Compound & Symmetry & System & Functional & Remark & Result & observed \\
\hline
CdZnSeTe & R3m & - & DFT (PBEsol) & - & mean electron effective mass 0.07 electron masses & - \\
AsBrV & - & 2D slab, bilayer, 0° twist, As at the hollow site & PBE+D3(BJ) & doubtful & work function 4.09 eV & - \\
Sn2GeSiO8 & I-4 & - & MACE-MPA-0 (machine-learned potential) & - & volume 10.4 Å³ per atom & - \\
fluorite-type SrCl2 & Fm-3m & - & DFT (PBE) & - & volume 29.0 Å³ per atom & volume = 28.30 Å³/atom (diffraction) \\
NbReP2 & Pmm2 & - & revPBE & - & computed band gap 0.00 eV & - \\
Al2Ga2PAs2Sb & Cm & 2 + 2 superlattice & PET-OMAD-S+D3(BJ) (machine-learned potential) & - & bulk modulus 68 GPa & - \\
SrCo2As2 & I4/mmm & - & DFT-LDA & - & density of states within about 0.4 eV of the Fermi level 0.802 states/eV per atom; spin polarisation near the Fermi level 10.62 %; largest spin moment on one atom 0.456 μB & - \\
cadmium(II) chloride & - & 2D slab, 2L, parallel, top-layer Cl over bottom-layer Cd & DFT-LDA & - & ionization potential 8.14 eV & - \\
orthorhombic Ag2AlInTe4 & P222_1 & superlattice, 2/2 stacking & HSE06@PBE & doubtful: differences from other cells or methods may come from unequal k-meshes, smearings or other settings & computed band gap 1.39 eV & - \\
FeBr2 & - & sheet, two layers, parallel, Br over a deeper Br & DFT-LDA & - & net magnetic moment 1.33 μB per atom & - \\
trigonal ordered Cd0.5Zn0.5O & P3m1 & - & DFT (PBEsol) & - & volume 13.9 Å³ per atom & - \\
monoclinic Al2GaInP4 & Pm & superlattice, 2/2 stacking & CHGNet 0.3.0 (machine-learned potential) & - & volume 21.9 Å³ per atom & - \\
HgAlGaS4 & P2 & 2 + 2 superlattice & MACE-MPA-0 (machine-learned potential) & - & bulk modulus 40 GPa & - \\
SbScSe2Te & - & 2D slab, 2L, parallel, top-layer Te over bottom-layer Sb & revTPSS & doubtful & work function 3.88 eV & - \\
SSeW & - & 2D slab & rSCAN & doubtful: it includes the strain energy of another functional's geometry & formation energy -0.75 eV per atom & - \\
Ga2SeS & - & sheet, two layers, parallel, S over Se & rSCAN & doubtful & ionization potential 5.88 eV & - \\